wurtzite AlP (space group P63mc), +1.6% biaxial strain in the (0001) plane by AK13 => calculated direct gap Eg,dir 3.266 eV; vs lab value: unstrained AlP (zincblende, F-43m): smallest direct gap 3.62 eV (300 K, excitonic gap, photoluminescence)
Ti-Mo-Ga compound Ti₂MoGa (space group P4/mmm) by HSE06 => wavenumber of the lowest-lying optical phonon at the Brillouin zone centre (negative if imaginary) 161.8 cm⁻¹
Pd₂CaGeSi (space group I4mm) by MACE-MPA-0 (machine-learned potential) => formation energy -0.76 eV atom⁻¹
cesium magnesium phosphide (CsMg₄P₃) (space group P4/mmm) by LDA => formation energy -0.70 eV atom⁻¹
gamma''-Ni₃Nb (space group I4/mmm) by HISS => mean atomic volume 11.8 Å^3/atom; vs lab value: volume 12.14 Å³/atom (diffraction)
ordered Mg₀.₅Cd₀.₅S₀.₅Se₀.₅ (space group Pmm2) by r2SCAN => mean atomic volume 25.7 Å^3/atom
WSSe (space group P3m1) by rVV10 (remark: without LO-TO splitting) => highest Γ-point phonon frequency 405 cm⁻¹; vs lab value: WSSe (P3m1): highest zone-centre phonon 422 cm⁻¹ (film, 1 layer, 10 K, Raman)
MoCu5 (space group Cmmm) by HSEsol => mean atomic volume 12.1 Å^3/atom
copper germanide (Cu₇Ge) (space group Fm3̄m) by r2SCAN => mean atomic volume 11.9 Å^3/atom
Ta-Rh-Pt compound TaRhPt₂ (space group P4/mmm) by r2SCAN => stiffness matrix element C13 218.4 GPa, stiffness matrix element C33 426.2 GPa, stiffness matrix element C44 165.3 GPa, ν_VRH 0.295, polycrystalline longitudinal sound velocity 5.071 km s⁻¹, aggregate shear-wave velocity VS 2.734 km s⁻¹
Mg2CdSnS4 (space group R3m) by HSE06 => calculated direct gap Eg,dir 2.204 eV, orientationally averaged effective hole mass (harmonic average) 0.703 m0
zirconium indium selenide (ZrInSe) (space group P4/nmm) by PET-OMat-S (machine-learned potential) => mean atomic volume 22.1 Å^3/atom
TiMo2Pt2Al3 (space group P4mm) by r2SCAN+SOC => mean atomic volume 15.1 Å^3/atom
LaY2NC2 (space group P-3m1), -1% biaxial strain in the (0001) plane by LDA => near-Fermi-level density of states (DOS, window half-width ≈ 0.2 eV) 1.119 states/eV per atom, energy relative to the unstrained structure 2.679 meV/atom, average in-plane stress (tensile positive) -2.521 GPa
In4PTe3 (space group Pm-3m) by LDA => formation energy -0.15 eV atom⁻¹
CsBaHgSb (space group F-43m) by PBEsol => stiffness matrix element C44 16.00 GPa, ν_VRH 0.273, polycrystalline longitudinal sound velocity 2.473 km s⁻¹, aggregate shear-wave velocity VS 1.382 km s⁻¹, elastic Debye temperature θD 136.6 K
B₄NP₂Sb (space group P3m1) by PBEsol => near-Fermi-level density of states (DOS, window half-width ≈ 0.2 eV) 0.120 states/eV per atom
Nb-Zn-Pt compound Nb₃ZnPt₄ (space group I4/mmm) by HSE06 => mean atomic volume 15.7 Å^3/atom
Sc2In2S (space group R-3m) by LDA => near-Fermi-level density of states (DOS, window half-width ≈ 0.2 eV) 0.632 states/eV per atom
Ge₃S₂Se (space group Cmcm) by HSE06 => calculated direct gap Eg,dir 0.598 eV
lanthanum carbide (LaC) (space group I4̄3m) by r2SCAN+D4 => formation energy 0.51 eV atom⁻¹
rubidium niobium oxide (Rb₃NbO₄) (space group Imm2) by PBEsol (remark: without LO-TO splitting) => highest Γ-point phonon frequency 828 cm⁻¹
Au-Ag compound AuAg₂ (space group Immm) by EAM (force field) => mean atomic volume 16.8 Å^3/atom
MnSrBaTeO₆ (space group F4̄3m) by TASK (remark: not the ground state) => calculated band gap 1.46 eV